{"compound": "SrHfO₃", "space_group": "Cmcm, #63", "system": "-0.5% uniaxial strain along [100]", "method": "PBE", "volume per atom [Å3/atom]": 13.9}
{"compound": "Au₂Se₃", "space_group": "Fdd2, #43", "method": "vdW-DF-C09", "remark": "doubtful: it relaxed to a cell whose proportions differ from the given one's by over 8%", "volume per atom [Å3/atom]": 22.9}
{"compound": "Y6Ni2Cd", "space_group": "Immm", "method": "PBE", "volume per atom [Å3/atom]": 25.4}
{"compound": "MgAuGa", "space_group": "P6̄2m, #189", "system": "+1% biaxial strain in the (11-20) plane", "observed": "unstrained MgAuGa (P-62m): volume 17.62 Å³/atom (296 K, diffraction)", "method": "r2SCAN", "volume per atom [Å3/atom]": 17.8}
{"compound": "ordered Zn₀.₅Hg₀.₅S", "space_group": "P4̄m2, #115", "system": "-0.75% uniaxial strain along [100]", "method": "PBE", "volume per atom [Å3/atom]": 23.5}
{"compound": "Ta₂NbN₃", "space_group": "Imm2, #44", "method": "r2SCAN", "volume per atom [Å3/atom]": 11.4}
{"compound": "ordered PbS₀.₄Se₀.₆", "space_group": "Immm, #71", "system": "at 0.5 GPa", "method": "PBEsol", "volume per atom [Å3/atom]": 27.0}
{"compound": "rock-salt GaN", "space_group": "Fm-3m", "observed": "GaN (P63mc): volume 11.52 Å³/atom (diffraction)", "method": "CHGNet 0.3.0 (machine-learned potential)", "volume per atom [Å3/atom]": 9.8}
{"compound": "ZnTe", "space_group": "P6222", "observed": "ZnTe (F-43m): volume 28.22 Å³/atom (diffraction)", "method": "r2SCAN", "volume per atom [Å3/atom]": 25.9}
{"compound": "NbAs", "space_group": "P-6m2", "observed": "NbAs (I41md): volume 17.39 Å³/atom (diffraction)", "method": "PBEsol", "volume per atom [Å3/atom]": 17.1}
{"compound": "GaAl₅P₃As₃", "space_group": "P3m1, #156", "system": "-1% biaxial strain in the (0001) plane", "method": "PET-OMat-S (machine-learned potential)", "volume per atom [Å3/atom]": 21.9}
{"compound": "ordered Si₀.₅Ge₀.₅", "space_group": "P6₃/mmc, #194", "method": "LDA", "volume per atom [Å3/atom]": 17.2}
{"compound": "wurtzite InN", "space_group": "P6₃mc, #186", "observed": "volume 15.39 Å³/atom (diffraction)", "method": "r2SCAN", "volume per atom [Å3/atom]": 15.6}
{"compound": "Al2PAs", "space_group": "Pmn21", "method": "LDA", "volume per atom [Å3/atom]": 21.2}
{"compound": "Fe2GaO4", "space_group": "Imma", "system": "+1.2% biaxial strain in the (001) plane", "method": "PBE", "volume per atom [Å3/atom]": 10.8}
{"compound": "gamma-Ni", "observed": "volume 10.94 Å³/atom (diffraction)", "method": "PBE", "volume per atom [Å3/atom]": 10.9}
{"compound": "GaAl₂BN₄", "space_group": "P1, #1", "method": "PBE", "remark": "doubtful: the cells may differ in a second way, such as a distortion that only some of them made, so their differences needn't come from the stated change", "volume per atom [Å3/atom]": 10.1}
{"compound": "B₂AsSb", "space_group": "P3m1, #156", "system": "-0.8% biaxial strain in the (0001) plane", "method": "PBE", "volume per atom [Å3/atom]": 15.8}
{"compound": "BaCa₂Ti₃O₉", "space_group": "Cmmm, #65", "method": "MACE-MPA-0 (machine-learned potential)", "volume per atom [Å3/atom]": 12.2}
{"compound": "NaCuO", "space_group": "F4̄3m, #216", "observed": "NaCuO (I4/m): volume 15.31 Å³/atom (diffraction)", "method": "PBEsol", "volume per atom [Å3/atom]": 12.1}
{"compound": "c-BP", "system": "+3% biaxial strain in the (001) plane", "observed": "unstrained BP (F-43m): volume 11.77 Å³/atom (diffraction)", "method": "SCAN", "volume per atom [Å3/atom]": 12.2}
{"compound": "SnGe", "space_group": "P3m1", "method": "PET-OMat-S (machine-learned potential)", "volume per atom [Å3/atom]": 30.3}
{"compound": "Ag₃CuI₄", "space_group": "R3̄m, #166", "method": "PBE", "volume per atom [Å3/atom]": 27.8}
{"compound": "MgCd3S4", "space_group": "Amm2", "system": "-1.5% uniaxial strain along [001]", "method": "PET-OMat-S (machine-learned potential)", "volume per atom [Å3/atom]": 25.3}